DFT results

GeSb2S4 (space group R3m) (+1.6% biaxial strain in the (0001) plane) was studied in rev-vdW-DF2, where its V/N equals 24 Å^3/atom.
Within SevenNet-l3i5 (machine-learned potential), ScAl6BP8 (space group P3m1) is found to have a V/N of 20 Å^3/atom.
Within MACE-MPA-0 (machine-learned potential), MgCdZn<sub>4</sub>O<sub>6</sub> (space group No. 143) (-1.5% biaxial strain in the (0001) plane) is found to have a V/N of 13 Å^3/atom.
As measured, unstrained H2MnO2 (P-3m1) has a volume of 8.20 Å³/atom (300 K, diffraction). Within rev-vdW-DF2, H<sub>2</sub>MnO<sub>2</sub> (space group No. 12) (-1% biaxial strain in the (001) plane) is found to have a V/N of 9 Å^3/atom.
Pt3Ge (space group I4/mcm) (at 3 GPa) was studied in r²SCAN, where its V/N equals 15 Å^3/atom.
Ti<sub>2</sub>CrGa<sub>2</sub> (space group No. 127) was studied in PET-OMat-S (machine-learned potential), where its V/N equals 16 Å^3/atom.
MgPdAu<sub>6</sub> (space group No. 139) was studied in EAM (force field), where its V/N equals 17 Å^3/atom.
Within PBEsol, Fr<sub>2</sub>PtF<sub>5</sub> (space group No. 123) is found to have a V/N of 23 Å^3/atom.
InGa<sub>4</sub>P<sub>4</sub>Sb (space group No. 44) (-1% biaxial strain in the (001) plane) was studied in PBEsol, where its V/N equals 22 Å^3/atom.
Ti<sub>2</sub>Co<sub>3</sub>NiAl<sub>10</sub> (space group No. 38) (-1.6% uniaxial strain along [010]) was studied in EAM (force field) (remark: doubtful: it relaxed to a cell whose proportions differ from the given one's by over 8%), where its V/N equals 15 Å^3/atom.
Within rev-vdW-DF2, TiPtO<sub>4</sub> (space group No. 12) is found to have a V/N of 12 Å^3/atom.
Mn2Cu2N (space group P4/mmm) was studied in WC, where its V/N equals 11 Å^3/atom.
Within r²SCAN, In<sub>3</sub>Ga<sub>4</sub>P<sub>3</sub>Sb<sub>4</sub> (space group No. 160) (+1.5% uniaxial strain along [0001]) is found to have a V/N of 28 Å^3/atom.
CsPtF6 (space group R-3m) (-2% uniaxial strain along [1-100]) was studied in PET-MAD-S 1.6 (machine-learned potential), where its V/N equals 18 Å^3/atom.
CdMg<sub>4</sub>S<sub>2</sub>Se<sub>3</sub> (space group No. 119) was studied in PET-OMat-S (machine-learned potential), where its V/N equals 26 Å^3/atom.
Within r²SCAN, Y<sub>4</sub>SiGeTe<sub>2</sub> (space group No. 74) (Imma order with 62% unlike pairs) is found to have a V/N of 27 Å^3/atom.
CoNiAl<sub>2</sub> (space group No. 51) (+1% biaxial strain in the (010) plane) was studied in PBEsol, where its V/N equals 12 Å^3/atom.
Within HSE06, elpasolite Cs<sub>2</sub>NaYbCl<sub>6</sub> (+2.4% biaxial strain in the (001) plane) is found to have a V/N of 32 Å^3/atom.
Within r²SCAN, lanthanum chromate(V) (space group I4<sub>1</sub>/a, no. 88) (no spin) is found to have a V/N of 13 Å^3/atom.
Ga4AlN2As3 (space group R3m) (-1% uniaxial strain along [1-100]) was studied in SevenNet-l3i5 (machine-learned potential), where its V/N equals 18 Å^3/atom.
In the lab, unstrained NbS (P63/mmc) shows a volume of 15.42 Å³/atom (diffraction). NiAs-type niobium monosulfide (space group No. 194) (-1.5% uniaxial strain along [1-100]) was studied in PET-MAD-S 1.6 (machine-learned potential), where its V/N equals 16 Å^3/atom.
Within HSE06, Fe<sub>6</sub>CoSi<sub>7</sub> (space group No. 123) is found to have a V/N of 10 Å^3/atom.
Cu2Ga2SeTe3 (space group Cm) was studied in PBEsol (remark: doubtful: it relaxed to a cell whose proportions differ from the given one's by over 8%), where its V/N equals 26 Å^3/atom.
Within PET-MAD-S 1.6+D3(BJ) (machine-learned potential), Hf<sub>4</sub>SnS<sub>3</sub>Se<sub>7</sub> (space group No. 156) (-0.8% uniaxial strain along [1-100]) is found to have a V/N of 24 Å^3/atom.